compound  symmetry  case  functional  remark  result  measured
WMoS4  -  two-dimensional (2D) nanosheet  DFT (PBE)  doubtful  harmonic mean of the directional hole effective masses 2.414 m_0  -
Ta2Nb3N5  R-3m  at 10 GPa  DFT (PBE)  -  theoretical band gap Eg 0.00 eV  -
A15 Nb3Ge  -  +2% biaxial strain in the (110) plane  TPSS  -  electronic DOS in a window of about ±0.2 eV centered on the Fermi energy 1.208 states/eV per atom  -
WS2  P-3m1  at 3 GPa  r2SCAN+rVV10  doubtful: it includes the strain energy of another functional's geometry  enthalpy relative to the R3m phase 317.2 meV/atom  -
Mo2Ru3Co  Cm  +1.6% uniaxial strain along [010]  DFT (PBE)  -  theoretical band gap Eg 0.00 eV  -
Mn2GaAl2  P4/m  -  DFT (PBE)  -  a-axis length 6.097 angstrom; c-axis lattice parameter 3.695 angstrom  -
Ru2FeNi  C2/m  +1.2% biaxial strain in the (001) plane  DFT (PBEsol)  -  a-axis length 8.526 angstrom; lattice parameter b 2.623 angstrom; c-axis lattice parameter 4.482 angstrom; mass density 10.69 g/cm^3; average nearest-neighbour interatomic distance 2.556 angstrom; minimum first-shell distance around Fe 2.552 angstrom  -
LiAgH2O2  Pma2  at 6 GPa  PW91  doubtful  harmonic mean of the directional hole effective masses 1.036 m_0  -
In  I-43d  -1% biaxial strain in the (001) plane  DFT (LDA)  -  atomic volume 24.8 A^3/atom  unstrained In (I4/mmm): volume 26.14 Å³/atom (diffraction)
cubic ZnTe  -  +1.5% uniaxial strain along [110]  MACE-MPA-0 (machine-learned potential)  -  atomic volume 30.0 A^3/atom  unstrained ZnTe (F-43m): volume 28.22 Å³/atom (diffraction)
CdHgS2  R3m  +1% uniaxial strain along [11-20], other dimensions held  WC  -  lowest zone-centre optic mode frequency (negative when imaginary) 29.18 1/cm  -
HfMoC2  R-3m  -  DFT (PBEsol)  -  theoretical band gap Eg 0.00 eV  -
L10 NiFe  -  -0.5% biaxial strain in the (001) plane  PW91  -  electronic DOS in a window of about ±0.2 eV centered on the Fermi energy 0.631 states/eV per atom; mean Fermi velocity ⟨vF⟩ 4.536 10⁵ m/s; degree of spin polarisation around EF -40.40 %; largest on-site spin moment 2.658 μB  unstrained Fe0.5Ni0.5 (alloy, Fm-3m): ordered moment 2.54 μB (single crystal, for Fe, 300 K, disordered, neutron scattering)
ScInGaN3  I4mm  -  SevenNet-l3i5 (machine-learned potential)  -  formation energy from the elements -0.52 eV/atom  -
Cd2Sb2O7  C2/m  -  PET-MAD-S 1.6 (machine-learned potential)  -  isotropic shear modulus μ (Hill approximation) 28.62 GPa; Young's modulus (Voigt–Reuss–Hill average) 77.77 GPa; Poisson's ratio νH in the Hill approximation 0.358; isotropic aggregate VP 4.808 km/s; polycrystalline transverse sound velocity 2.258 km/s; Debye temperature ΘD from the average sound velocity 302.8 K  -
CuTe2I  P21/c  +4.5% shear strain between [001] and [010]  PBEsol+D3(BJ)  -  theoretical direct gap Eg,dir 0.813 eV  unstrained CuTe2I (P21/c): optical gap 1.2 eV (single crystal, 298 K, spectral reflectance)
TaW2  Fmmm  -  LAK  -  atomic volume 16.9 A^3/atom  -
SnWO5  Pmn21  -2% biaxial strain in the (001) plane  DFT (PBE)  -  harmonic mean of the directional hole effective masses 2.143 m_0; strain energy 10.68 meV/atom; mean in-plane normal stress in the tension-positive convention -5.721 GPa  -
In2GeSiO7  Cm  -2% biaxial strain in the (001) plane  MACE-MPA-0 (machine-learned potential)  -  strain energy 5.157 meV/atom; mean in-plane normal stress in the tension-positive convention -3.139 GPa  -
CaIrO3  Cmcm  at 8 GPa  optB88-vdW  -  degree of spin polarisation around EF -3.79 %  -
LaBiFe2O6  R3  no spin  DFT (LDA)  -  atomic volume 10.6 A^3/atom  -
rutile TiO2  P42/mnm  -1.5% biaxial strain in the (100) plane  DFT (PBE)  -  strain energy 4.793 meV/atom; mean in-plane normal stress in the tension-positive convention -4.774 GPa  -
SrZn2N2  P2/m  +1.6% uniaxial strain along [100]  LAK  -  theoretical band gap Eg 0.00 eV  unstrained SrZn2N2 (P-3m1): band gap 1.6 eV (powder)
CoFe  Pmm2  -  MACE-MPA-0 (machine-learned potential)  -  atomic volume 11.6 A^3/atom  CoFe (Pm-3m): volume 11.66 Å³/atom (diffraction)